Computed values

- MoAlB MAB phase (space group Cmcm): DFT-r2SCAN shear elastic modulus 154.4 GPa, Young modulus 377 GPa; vs experiment: shear modulus = 151.2 GPa (layered orthorhombic MoAlB, ceramic, 300 K, resonant ultrasound spectroscopy), Young's modulus = 372.9 GPa (layered orthorhombic MoAlB, ceramic, 300 K, resonant ultrasound spectroscopy)
- TiNbMn4Sb2 (space group P4/mmm), (112) surface: DFT-r2SCAN surface energy σ 0.95 J/m²
- λ-tantalum pentoxide (space group Pbam, orthorhombic): r2SCAN+rVV10 ΔEf -3.10 eV/atom; vs experiment: Ta2O5 (phase not stated): formation enthalpy = -2090.9 kJ/mol, or -3.0958 eV/atom (298 K)
- Hf2IrCu(331) surface (space group Fm-3m, cubic): DFT-r2SCAN surface energy σ 1.87 J/m²